vdW-DF-cx run on Ba2CdB2O6 (C2/m, No. 12) finished: calculated bandgap = 3.26 eV
HISS run on CaMgF4 (110) (C2/c, No. 15), film thickness 9.6 Å finished: calculated bandgap = 8.90 eV
r²SCAN run on CaMgO2, (010) film, about 9 Å thick, with Zn for the outermost Mg finished: calculated bandgap = 3.00 eV
HISS run on Cu2GeS2Se (Imm2, No. 44) (remark: doubtful) finished: calculated bandgap = 1.10 eV
HSE06 run on Rh2NiGa3 (P4/mmm, No. 123) finished: calculated bandgap = 0.00 eV
PBEsol run on BaCu (R-3m), (11-20) surface, 6.6 Å film finished: calculated bandgap = 0.00 eV
r2SCAN+SOC run on Sc2Pd2Sn (0001) (R-3m, No. 166), film thickness 14.7 Å finished: calculated bandgap = 0.00 eV
GAM run on Nb5Mo4Ru (101) (P4/mmm, No. 123), film thickness 12.5 Å finished: calculated bandgap = 0.00 eV
HSE06 run on Au2Ag (Cmcm), (100) surface, 6.1 Å film finished: calculated bandgap = 0.00 eV
HSE06 run on lithium niobite (LiNbO2) finished: calculated bandgap = 2.42 eV
HSEsol run on MgCuAs (P63mc), (10-10) surface, 10.6 Å film (remark: doubtful: so small a gap may close between the k-points) finished: calculated bandgap = 0.07 eV
PBEsol run on PtAg5, (10-10) film, t_film ≈ 13 Å, surface ∥ parent {11-20}_hex, Hg replacing the outermost Ag finished: calculated bandgap = 0.00 eV
r2SCAN+rVV10 run on Mn3ReO6 (010) (P21/c, No. 14), film thickness 10.5 Å (remark: not the ground state; doubtful) finished: calculated bandgap = 0.29 eV
LC-ωPBE run on CdZnGe2As4 (I-4) finished: calculated bandgap = 4.90 eV
HSE06 run on Ta3Nb3Pt2 (10-10) (R32, No. 155), film thickness 8.4 Å finished: calculated bandgap = 0.00 eV
HSE06 run on Sc2AlB3N6 (P31m, No. 157) finished: calculated bandgap = 3.63 eV
sX-LDA run on SiBiTe3 (R-3, No. 148), sheet, layer count 3 finished: calculated bandgap = 1.23 eV [expt.: bulk SiBiTe3 (R-3): band gap 0.25 eV (infrared absorption edge)]
r2SCAN+D3(BJ)-ATM run on WAg (Cmme) finished: calculated bandgap = 0.00 eV
HSE12 run on HfAuIn (110) (I4/mmm, No. 139), film thickness 4.8 Å finished: calculated bandgap = 0.00 eV
PBEsol+D3 run on MgZnSe2 (Pmc21), (010) surface, 7.1 Å film finished: calculated bandgap = 2.33 eV
rev-vdW-DF2 run on RuRh2Ga3 (P4/mmm, No. 123) finished: calculated bandgap = 0.00 eV
HSE06 run on AgGe2P3 (Cc, No. 9) finished: calculated bandgap = 0.45 eV
DSH+SOC run on Pb2CdSe3 (Immm, No. 71) finished: calculated bandgap = 0.60 eV
r²SCAN run on Hf3WC4 (010) (C2/m, No. 12), film thickness 4.8 Å finished: calculated bandgap = 0.00 eV